Lattice constant a: calculated and measured

GdAl2Si2 (P-3m1)
- calculated, GGA-PBEsol: 4.179 Å
- measured: 4.194 Å (diffraction)

CaAlSiH (P3m1)
- calculated, rVV10: 4.134 Å
- calculated, HSE06 hybrid DFT: 4.126 Å
- calculated, GGA-PBEsol: 4.121 Å
- measured: 4.133 Å (powder)

ZnInGaS4 (I-4)
- calculated, r2SCAN meta-GGA: 5.398 Å
- calculated, HSE06 hybrid DFT: 5.354 Å
- measured: 5.3 Å (defect chalcopyrite)

YbBi2O4Br (P4/mmm)
- calculated, r2SCAN meta-GGA: 3.875 Å
- measured: 3.849 Å (powder X-ray diffraction)

Mg2Cu3Ge (P63/mmc)
- calculated, r2SCAN meta-GGA: 5.008 Å
- measured: 5.058 Å (Cu3Mg2Si type, hexagonal, single crystal)

ThFe2Ge2 (I4/mmm)
- calculated, r2SCAN meta-GGA: 4.114 Å
- calculated, GGA-PBEsol: 4.074 Å
- measured: 4.102 Å (ThCr2Si2 type, powder, X-ray diffraction)

K4Zr5O12 (P-3m1)
- calculated, r2SCAN meta-GGA: 5.829 Å
- measured: 5.821 Å (diffraction)

GdFe2 (Fd-3m)
- calculated, GGA-PBEsol: 7.117 Å
- measured: 7.4 Å (X-ray diffraction)

Cs2UBr6 (Fm-3m)
- calculated, GGA-PBEsol: 11 Å
- measured: 11.07 Å (X-ray powder diffraction)

RbMnSe2 (I-4m2)
- calculated, r2SCAN meta-GGA: 3.971 Å
- measured: 4.266 Å (diffraction)

Cs4Au7Sn2 (R-3m)
- calculated, r2SCAN meta-GGA: 6.931 Å
- calculated, GGA-PBEsol: 6.852 Å
- measured: 6.844 Å (diffraction)

LiPtAl2 (Fm-3m)
- calculated, GGA-PBEsol: 6.037 Å
- calculated, r2SCAN meta-GGA: 6.042 Å
- measured: 5.991 Å (diffraction)